{"formula": "Po₆Bi₂As₄Se₃", "sg": "#12", "xc": "rev-vdW-DF2", "enthalpy of mixing ΔH_mix from the R-3m end members Po₂As₂Se and Po₂Bi₂Se [meV/atom]": 18.71}
{"formula": "Ta4CN", "sg": "C2/m", "case": "neutral C vacancy, 36-atom cell", "xc": "r2SCAN+SOC", "density of states within about 0.4 eV of the Fermi energy [states/eV per atom]": 0.405}
{"formula": "Sn₂SiGeO₈", "sg": "#119", "xc": "DFT-PBEsol", "atomic volume [Å³ per atom]": 11}
{"formula": "Li₂CaGe (lithium calcium germanide)", "sg": "#225", "xc": "DFT (LDA)", "enthalpy of formation [eV atom⁻¹]": -0.5}
{"formula": "CuIrS₂ (copper iridium sulfide)", "sg": "#10", "case": "(100) facet, thickness t = 17.7 Å", "xc": "MVS", "IP [eV]": 3.8}
{"formula": "HP2-silicon disulfide", "sg": "#14", "xc": "DFT-r2SCAN", "remark": "doubtful: it includes the strain energy of another functional's geometry", "enthalpy of formation [eV atom⁻¹]": -0.8, "lab value": "SiS2 (Ibam): formation enthalpy = -250.6 kJ/mol (298 K)"}
{"formula": "Ta2MoN3", "sg": "P-6m2", "case": "(11-20) surface, 8.7 Å film", "xc": "r2SCAN+rVV10", "density of states within about 0.2 eV of the Fermi energy [states/eV per atom]": 0.386}
{"formula": "zinc-blende gallium(III) phosphide", "sg": "#216", "case": "gallium-site vanadium, substituted fraction x = 1/27", "xc": "MS1", "net μ_spin per cell [Bohr magnetons]": 2, "max. atomic spin moment ms [Bohr magnetons]": 1.821}
{"formula": "LaOsGe₃ (lanthanum osmium germanide)", "sg": "#107", "case": "(100) facet, thickness t = 4.4 Å", "xc": "WC", "remark": "doubtful: it includes the strain energy of another functional's geometry", "surface formation energy [J m⁻²]": 1.3}
{"formula": "tribarium tungstate", "sg": "#12", "case": "(010) facet, thickness t = 12.1 Å", "xc": "DFT-HSE06", "theoretical direct band gap [eV]": 3.970}
{"formula": "ordered GaP₀.₆₂₅As₀.₃₇₅", "sg": "#160", "case": "neutral V_P defect (site 5 of 5), 48-atom host supercell, chemical potentials taken from the elemental phases", "xc": "DFT-HSE06", "remark": "doubtful: it includes the strain energy of another functional's geometry", "formation enthalpy [eV]": 3.9}
{"formula": "A15 V₃Au", "sg": "#223", "case": "Rh_V defect, substituted fraction x = 1/24", "xc": "DFT-r2SCAN", "density of states within about 0.4 eV of the Fermi energy [states/eV per atom]": 1.265}
{"formula": "CsAgCl₂ (cesium silver chloride)", "case": "slab model of the (001) surface, ~11 Å thick, outermost Ag replaced by Au", "xc": "DFT-r2SCAN", "theoretical VBM–CBM gap [eV]": 2.0}
{"formula": "MgHgTeSe", "sg": "Pm", "xc": "DFT-PBEsol", "directionally averaged hole effective mass (harmonic mean) [m_0]": 0.447, "polycrystalline shear modulus in the Voigt-Reuss-Hill approximation [GPa]": 13.32, "aggregate Young's modulus Y (VRH) [GPa]": 36.21, "maximum phonon frequency at Γ (simulation cell) [cm-1]": 271.4, "enthalpy of mixing ΔH_mix from the Pmn21 end members MgHgTe₂ and MgHgSe₂ [meV/atom]": 12.88, "polycrystalline Poisson's ratio ν (Hill average)": 0.359}
{"formula": "vanadium oxyphosphate", "sg": "#129", "xc": "HSE06+D3", "atomic volume [Å³ per atom]": 12, "lab value": "VPO5 (Pnma): volume = 11.87 Å³/atom (diffraction)"}
{"formula": "Mg-Ga compound Mg₃Ga", "sg": "#187", "case": "neutral V_Ga defect, cell size N_atoms = 48", "xc": "MS0", "density of states within about 0.4 eV of the Fermi energy [states/eV per atom]": 0.373}
{"formula": "Y-Au-Pb compound Y₂Au₂Pb", "sg": "#136", "case": "Sn_Pb defect, substituted fraction x = 1/8", "xc": "DFT-HSE06", "density of states within about 0.4 eV of the Fermi energy [states/eV per atom]": 0.364}
{"formula": "ScZrP₂ (scandium zirconium phosphide)", "sg": "#166", "xc": "optB88-vdW", "density of states within about 0.4 eV of the Fermi energy [states/eV per atom]": 0.362}
{"formula": "AgInZrTe₃ (silver indium zirconium telluride)", "sg": "#2", "case": "As_Te defect (3-fold site), substituted fraction x = 1/18", "xc": "r2SCAN-L", "remark": "doubtful: it includes the strain energy of another functional's geometry", "substitutional energy [eV]": 0.6}
{"formula": "K₂HTiF₇", "sg": "#11", "case": "Cl_F defect (site 2 of 5), substituted fraction x = 1/28", "xc": "DFT-HSE06", "theoretical maximum gap around the Fermi energy [eV]": 5.362, "theoretical energy gap between occupied and unoccupied states [eV]": 5.362}
{"formula": "stannite Cu₂CdSnTe₄", "case": "Mn_Cu defect, with 6.25% manganese", "xc": "DFT-r2SCAN", "remark": "doubtful: the moment doesn't fit the electron count, so bands are partly filled on this k-mesh", "theoretical energy gap between occupied and unoccupied states [eV]": 0.000}
{"formula": "W-Mo-Cr compound W₂Mo₈Cr", "sg": "#12", "case": "(100) facet, thickness t = 22.9 Å", "xc": "MACE-MPA-0 (machine-learned potential)", "surface formation energy [J m⁻²]": 3.5}
{"formula": "RhZn15", "sg": "P312", "case": "neutral C interstitial, 48-atom cell, Rh-rich", "xc": "DFT-PBEsol", "formation enthalpy [eV]": 3.2}
{"formula": "CaNb₃O₆ (calcium niobium oxide)", "sg": "#71", "case": "niobium-site vanadium (6-fold site), substituted fraction x = 1/12", "xc": "DFT-HSE06", "remark": "doubtful: the cells may be in different spin or electronic states, so their differences needn't come from the stated change", "density of states within about 0.4 eV of the Fermi energy [states/eV per atom]": 0.093}